Crystal, Symmetry, Case, lab value, Theory, Remark, Result
AgCuZn2(100) surface, No. 119, 3.7 Å slab, -, DFT-LDA, doubtful, density of states N(E) averaged over approximately EF ± 0.2 eV 0.457 states/eV per atom
GaSeTe, No. 1, -, -, PET-MAD-S 1.6+D3(BJ) (machine-learned potential), -, mean atomic volume 27.0 A^3/atom
Hf4O, R-3, "neutral Hf vacancy (14-fold site), 30-atom cell", -, BEEF-vdW, "doubtful: the moment doesn't fit the electron count, so bands are partly filled on this k-mesh", calculated energy gap between occupied and unoccupied states 0.000 eV
Ta2Ti3WRu6, No. 71, -, -, optB88-vdW, -, density of states N(E) averaged over approximately EF ± 0.4 eV 0.716 states/eV per atom
vanadium metal(111) surface, No. 227, 9.9 Å slab, V (Im-3m): work function 4.3 eV, AM05, -, vacuum work function 3.97 eV
fluorite plutonia, -, "neutral O monovacancy, supercell size: 24 atoms", -, PBEsol+U, doubtful, density of states N(E) averaged over approximately EF ± 0.4 eV 0.482 states/eV per atom; spin polarization near the Fermi level 100 %
La4Pt3Ni, No. 25, -, -, r2SCAN+rVV10, -, density of states N(E) averaged over approximately EF ± 0.4 eV 0.722 states/eV per atom
SrZnC2N4, No. 11, "Si at the C position (site 1 of 2), 1 in every 8 substituted", -, vdW-DF, doubtful: it includes the strain energy of another functional's geometry, substitution energy 1.49 eV
ZrNiSi2, No. 63, -, -, BEEF-vdW, -, density of states N(E) averaged over approximately EF ± 0.2 eV 0.203 states/eV per atom
URuB4, No. 65, "neutral B monovacancy (site 2 of 3), supercell size: 24 atoms", -, r²SCAN, -, density of states N(E) averaged over approximately EF ± 0.4 eV 0.617 states/eV per atom; spin polarization near the Fermi level 46.75 %; total spin magnetic moment of the cell 6.85 Bohr magnetons; maximum atom-resolved spin moment 1.510 Bohr magnetons
Zr2Ti2VN5(110) surface, No. 107, 8.7 Å slab, -, HISS, -, calculated band gap Eg 0.00 eV
Fe8Co5Ni3, No. 99, "Ru at the Fe position (site 8 of 8), 6.25% Ru-doped", -, GGA-PBEsol, -, density of states N(E) averaged over approximately EF ± 0.4 eV 1.104 states/eV per atom; spin polarization near the Fermi level -62.91 %; total spin magnetic moment of the cell 63.67 Bohr magnetons; maximum atom-resolved spin moment 2.871 Bohr magnetons
MoAl5, R-3c, "Zr substituting for Mo, 1 in 8", -, BEEF-vdW, -, density of states N(E) averaged over approximately EF ± 0.4 eV 0.243 states/eV per atom
manganese disilicide, -, "(001)-oriented slab, t ≈ 15 Å, outermost Si atoms replaced with Ge", -, HSE, doubtful, vacuum work function 4.57 eV
TaMo3S7Te, No. 156, "neutral native Mo interstitial, 36 atoms per supercell, pure elements as reference", -, HSE, doubtful: it includes the strain energy of another functional's geometry, ΔEf 2.69 eV
Sn2HgBi2, P-1, "(001) surface, 23.0 Å film", -, r²SCAN, -, vacuum work function 4.09 eV
ordered Mg0.2Cd0.8Te, No. 160, "Se at the Te position (site 5 of 5), 1 in every 20 substituted", -, r²SCAN, -, calculated widest gap in the density of states around EF 1.292 eV; calculated energy gap between occupied and unoccupied states 1.292 eV
iridium monoboride(100) surface, No. 129, 8.5 Å slab, -, HISS, -, vacuum work function 5.28 eV
ScPd3Au3, No. 148, -, -, r²SCAN, -, a-axis lattice constant 7.548 Å; lattice constant c 14.12 Å; crystal density 13.66 g cm⁻³; nearest-neighbor distance averaged over all atoms 2.775 Å; closest atom–atom distance 2.750 Å
ordered Hg0.4Zn0.6S0.8Se0.2, No. 119, -, -, HSE, -, mean atomic volume 22.9 A^3/atom
ordered Mg0.4Hg0.4Zn0.2S, No. 8, "Te at the S position (next to 2 Hg, 1 Mg and 1 Zn), 1 in every 15 substituted", -, GGA-PBEsol, -, substitution energy 0.81 eV
Cd2Zn4S5Te, No. 143, -, -, GGA-PBEsol, -, mean atomic volume 22.3 A^3/atom
InGa6P2As5, No. 8, "neutral As monovacancy (site 4 of 5), supercell size: 42 atoms", -, mBEEF, -, calculated widest gap in the density of states around EF 0.600 eV; calculated energy gap between occupied and unoccupied states 0.000 eV
Hf5Fe4Cu(110) surface, No. 123, 8.7 Å slab, -, PET-OMat-S (machine-learned potential), -, specific surface energy 1.88 J/m²
CsO3Br, R3m, "(11-20) surface, 16.1 Å film", -, GGA-PBEsol, -, specific surface energy 0.17 J/m²
V3AsN, Cmcm, -, -, HSEsol, -, density of states N(E) averaged over approximately EF ± 0.2 eV 0.477 states/eV per atom
Sc5Ag4Zn(110) surface, No. 123, 9.5 Å slab, -, GGA-PBEsol, -, specific surface energy 1.33 J/m²
NbRhAu, I4mm, "(110) surface, 11.9 Å film", -, r2SCAN+SOC, -, vacuum work function 4.87 eV
RaSrHfSnO6, No. 216, "Nb at the Hf position, 1 in every 4 substituted", -, GGA-PBEsol, doubtful: the cell isn't fully relaxed, total spin magnetic moment of the cell 0.998 Bohr magnetons; maximum atom-resolved spin moment 0.696 Bohr magnetons
Y2ZrInO, No. 123, "neutral Zr monovacancy, 30 atoms per supercell, pure elements as reference", -, r²SCAN, -, ΔEf 0.24 eV
V7Mo2(100) surface, No. 12, 9.0 Å slab, -, GGA-PBEsol, -, vacuum work function 3.95 eV
Na2Li2NpO5(010) surface, No. 8, 4.5 Å slab, -, r²SCAN, doubtful: it includes the strain energy of another functional's geometry, specific surface energy 0.57 J/m²